Mn6FeNi7 (space group P4/mmm, tetragonal), -3% biaxial strain in the (001) plane by MEAM (force field) (remark: doubtful: it relaxed to a cell whose proportions differ from the given one's by over 8%) → E_strain 4.511 meV per atom, mean in-plane stress (negative in compression) -0.851 GPa
Li2TaNbO6 (space group R3) by PBE → formation energy -2.67 eV per atom
neodymium cuprate (space group I4/mmm, tetragonal) by PBEsol → a-axis lattice constant 3.894 Å, c-axis length 11.76 Å, ρ_calc 7.746 g/cm^3, average nearest-neighbour interatomic distance 2.148 Å [observed: a = 3.945, c = 12.171 Å (Nd2CuO4 type, X-ray diffraction), density = 7.3 g/cm³ (tetragonal)]
Ba3Cd2As4 (space group C2/m, monoclinic) by PBE → a-axis lattice constant 17.29 Å, unit-cell edge length b 4.654 Å, c-axis length 7.414 Å, ρ_calc 5.625 g/cm^3, average nearest-neighbour interatomic distance 2.926 Å, β (conventional cell) 112.0 degrees [observed: a = 17.089, b = 4.608, c = 7.304 Å (single crystal, 296 K, single-crystal X-ray diffraction, on the paper's own axes)]
In2Ga2SbAs3 (space group R3m, rhombohedral) by PET-OMat-S (machine-learned potential) → Hill-averaged shear modulus G_H 23.79 GPa, E_VRH 61.01 GPa, C11 79.72 GPa, C12 29.20 GPa, C13 26.66 GPa, C33 96.49 GPa
indium monosulfide (space group Fm-3m, cubic) by revPBE+D3(BJ) → volume per atom 21.8 Å^3/atom [observed: InS (Pnnm): volume = 23.29 Å³/atom (diffraction)]
α-BeCl2 (space group Ibam), +4.5% uniaxial strain along [001] by rev-vdW-DF2 → m_e* 0.43 mₑ
CdMgSSe (space group P3m1) by PBEsol → ρ_calc 4.058 g/cm^3, average nearest-neighbour interatomic distance 2.522 Å, a-axis lattice constant 4.162 Å, c-axis length 6.758 Å, average distance from the Mg site to its 4 nearest neighbors 2.512 Å
Zn2CdHgS4 (space group P-42m) by PET-OMat-S (machine-learned potential) → C44 33.23 GPa
cubic perovskite lanthanum aluminate by PBEsol → a-axis lattice constant 3.771 Å, ρ_calc 6.622 g/cm^3, average nearest-neighbour interatomic distance 2.042 Å, d_min(La–first shell) 2.667 Å, largest La–ligand distance in the first coordination shell 2.667 Å [observed: a = 3.78 Å (perovskite); LaAlO3 (rhombohedral perovskite, R-3c): density = 6.51 g/cm³]
CrGaO3 (space group R32) by PBEsol (remark: doubtful) → m_e* 3.40 mₑ
B1 tantalum carbide, -2.4% biaxial strain in the (001) plane by PBEsol → average DOS within approximately ±0.2 eV of the Fermi level 0.300 states/eV per atom, mean Fermi speed 9.882 10⁵ m/s, mean in-plane stress (negative in compression) -23.66 GPa
Ba2ZrPbO6 (space group Fm-3m, cubic), on the lattice of Ba2ZrTiO6 by HSE06 → calculated smallest valence-to-conduction band gap at the same k-point 4.770 eV
ScInGaN3 (space group P3m1, trigonal) by PET-MAD-S 1.6 (machine-learned potential) → volume per atom 11.0 Å^3/atom
Ag3AuCu2Sn2 (space group Amm2, orthorhombic), at 10 GPa by PBEsol → average DOS within approximately ±0.2 eV of the Fermi level 0.255 states/eV per atom
W3Mo5N8 (space group P3m1, trigonal) by PET-OMat-S (machine-learned potential) → volume per atom 10.2 Å^3/atom
Sn2Ge2STe3 (space group Cm, monoclinic) by PBE (remark: doubtful) → m_e* 0.35 mₑ
Ni4PtSi3 (space group R3) by PBE → ρ_calc 8.785 g/cm^3, average nearest-neighbour interatomic distance 2.312 Å, a-axis lattice constant 6.411 Å, c-axis length 8.190 Å, average distance from the Pt site to its 7 nearest neighbors 2.579 Å
Rb2KMn2O4 (space group Cmcm) by r²SCAN → net spin moment 0.78 μ_B/atom
Pb2HfTiO6 (space group R3m, rhombohedral), +1.5% biaxial strain in the (11-20) plane by GLLB-SC → m_e* 1.35 mₑ
TaSe2, sheet, +1.5% uniaxial strain along a shortest lattice vector, other dimensions held by PBE (remark: without LO-TO splitting) → ω_max(Γ) 248 1/cm
WMoN2 (space group P3m1, trigonal) by PBE → a-axis lattice constant 2.935 Å, c-axis length 6.352 Å, ρ_calc 10.78 g/cm^3, average nearest-neighbour interatomic distance 1.993 Å, d_min(W–first shell) 1.986 Å, largest W–ligand distance in the first coordination shell 2.078 Å
ZrOTe (space group I-4m2) by PBEsol → formation energy -1.16 eV per atom
AuInHf2O6 (space group P4/mmm, tetragonal) by SevenNet-l3i5 (machine-learned potential) → volume per atom 13.6 Å^3/atom
NbWTe4, sheet, +3% biaxial strain in its plane by PET-OMAD-S (machine-learned potential) → E_strain 15.54 meV per atom, average in-plane stress (tensile positive) 2.184 N/m
CoAl4 (space group C2/m), at 10 GPa by EAM (force field) → volume per atom 14.0 Å^3/atom
WTi2VS8 (space group Cmm2, orthorhombic), +3.6% biaxial strain in the (001) plane, other dimensions held by TPSS → average DOS within approximately ±0.4 eV of the Fermi level 0.637 states/eV per atom
InNbP2Br2 (space group P2/m, monoclinic) by vdW-DF-C09 → volume per atom 24.3 Å^3/atom
SnSi4 (space group Cm, monoclinic), -1% biaxial strain in the (010) plane by GLLB-SC → hole effective mass (harmonic mean over directions) 0.208 mₑ
BaCuGaP2 (space group I-4m2, tetragonal), -0.5% uniaxial strain along [100] by SevenNet-0 (machine-learned potential) → volume per atom 21.0 Å^3/atom
ZB gallium arsenide by HSE06@PBE → calculated bandgap energy 1.26 eV [observed: band gap = 1.4 eV (300 K)]
pyrargyrite (Ag3SbS3) (space group R3c), at 1.5 GPa by PET-OMat-S (machine-learned potential) → volume per atom 22.2 Å^3/atom [observed: Ag3SbS3 (R3c) at ambient pressure: volume = 21.94 Å³/atom (diffraction)]